compound	symmetry	system	theory	remark	result	measured
Sc₃AlN₄	P2/m	neutral vacancy on the N sublattice (site 6 of 6), 32-atom cell, from the pure elements	PET-OMat-S (machine-learned potential)	-	ΔE_f 3.9 eV	-
Cu2ZnI4	I-42m	(101) surface, 5.3 Å film	sX-LDA	-	theoretical direct band gap 3.817 eV	Cu2ZnI4 (I-42m): band gap = 3.1 eV (film, optical absorption)
trimolybdenum phosphide	I4̄2m	Se on the P site, 25% Se	DFT (r2SCAN)	-	cell length a 9.849 Å; cell parameter along the c axis 4.847 Å; average nearest-neighbor distance at the 8-coordinate dopant site 2.534 Å; volume change per atom 1.644 %	-
Sr₃MgP	Pm3̄m	-	DFT (r2SCAN)	-	cell length a 5.920 Å	-
CsSnFBr₂(010) surface	P2₁/m	10.9 Å film	DFT (r2SCAN)	-	surface formation energy 0.2 J/m2	-
Ga₄NP₂As	Pm	Se on the N site, 1 in 4	hybrid DFT (HSE06)	-	theoretical largest gap near E_F 0.214 eV; theoretical occupied-unoccupied gap 0.000 eV	-
Nb₄InC₂P	P6̄m2	As on the P site, 1 in 4	r2SCAN+D3(BJ)	-	average DOS within approximately ±0.4 eV of the Fermi level 0.389 states/eV per atom	-
Ca₄Mg(110) surface	I4/m	13.6 Å film	r2SCAN+rVV10	-	average DOS within approximately ±0.2 eV of the Fermi level 1.286 states/eV per atom	-
Sr3Pd8Au	C2/m	neutral Pd-on-Sr antisite (16-fold site), 36-atom cell, from the pure elements	r2SCAN+SOC	doubtful: it includes the strain energy of another functional's geometry	ΔE_f 2.6 eV	-
LaScIn	P4/nmm	Sn substituting for In, 1 in 8	DFT (r2SCAN)	-	cell length a 4.722 Å; cell parameter along the c axis 8.070 Å; average nearest-neighbor distance at the 9-coordinate dopant site 3.252 Å; volume change per atom -0.506 %	-
Tl2MnSnCl6	R-3	Ga substituting for Mn, 1 in 4	hybrid DFT (HSE06)	not the ground state	M_tot per cell 16 μB; largest atomic spin magnetic moment 4.552 μB	-
Rb₄NiO₄	C2/m	neutral vacancy on the Ni sublattice, 36-atom cell	DFT (PBEsol)	-	average outward breathing displacement of the defect's nearest neighbours 0.401 Å; maximum displacement of a host atom from its unrelaxed position 1.748 Å	-